First-principles data

At the GGA-PBEsol level, Cd3Ge3S2Se2Te2 (space group Cm) shows a mean bond length between the Cd site and its 6 nearest neighbours of 2.844 Å.
At the HSE level, Cr6Al2GaC3 (space group C2/m) (remark: doubtful) shows a mixing enthalpy with respect to R-3m Cr2AlC and R-3m Cr2GaC of 1.633 meV per atom.
At the GGA-PBEsol level, Ge3Si8Sn (space group P3m1) shows a C44 of 46.64 GPa, an isotropic Poisson ratio (VRH) of 0.244, an empirical-model Hv of 7.452 GPa, a longitudinal sound speed in the polycrystalline material of 6.379 km/s, a polycrystalline shear wave velocity of 3.714 km/s and a Debye temperature from elastic constants of 439.7 K.
At the GGA-PBEsol level, ordered Ge0.5Si0.5O2 (space group Cmmm) (+3% shear, axes [001] and [100]) shows a wavenumber of the lowest-lying optical phonon at the Brillouin zone centre (negative if imaginary) of 180.3 1/cm, a directionally averaged lattice thermal conductivity κL at 300 K of 48.13 W/(m·K) and a lattice thermal conductivity (κxx + κyy + κzz)/3 at 300 K with one isotope per element of 50.43 W/(m·K).
According to HSE, O2Si (space group Ima2) has a V/N of 18.1 Å^3/atom. As measured, O2Si (P3221) has a volume of 12.56 Å³/atom (diffraction).
According to r²SCAN, AgCaTe3Y (space group Cmcm) has a length of lattice vector a of 4.329 Å, a cell parameter along the b axis of 14.50 Å, a lattice parameter c of 11.43 Å, a mass per unit volume of 5.737 g cm⁻³, a nearest-neighbor distance averaged over all atoms of 2.908 Å and an average distance from Ag to its 4 nearest neighbors of 2.785 Å.
According to GGA-PBEsol, O4PdSr2 (space group Cmmm) has a V/N of 16.5 Å^3/atom.
At the r²SCAN level, In3Al2P2As3 (space group R3m) (-0.5% biaxial strain in the (0001) plane) shows a ΔE vs. the undeformed cell of 0.576 meV per atom and an average in-plane stress (σxx + σyy)/2 (tensile > 0) of -0.741 GPa.
According to r2SCAN-L, AgMgSr4 (space group P4/mmm) (remark: doubtful: it includes the strain energy of another functional's geometry) has a heat of formation of -0.09 eV/atom.
At the r2SCAN+rVV10 level, MnTa4 (space group I4/m) shows a V/N of 16.4 Å^3/atom.
According to HSE, Ag3BaZn (space group I4mm) has a density of states within about 0.2 eV of the Fermi energy of 0.354 states/eV per atom, an isotropic shear modulus μ (Hill approximation) of 9.74 GPa, a Young's modulus (Voigt–Reuss–Hill average) of 27.23 GPa, a C11 of 67.10 GPa, a C12 of 21.90 GPa and a C13 of 40.88 GPa.
At the r²SCAN level, Ca2CuO2Br (space group R-3m) shows a mass per unit volume of 3.697 g cm⁻³, a nearest-neighbor distance averaged over all atoms of 2.179 Å, a length of lattice vector a of 3.783 Å, a lattice parameter c of 27.79 Å and a mean bond length between the Br site and its 6 nearest neighbours of 3.103 Å.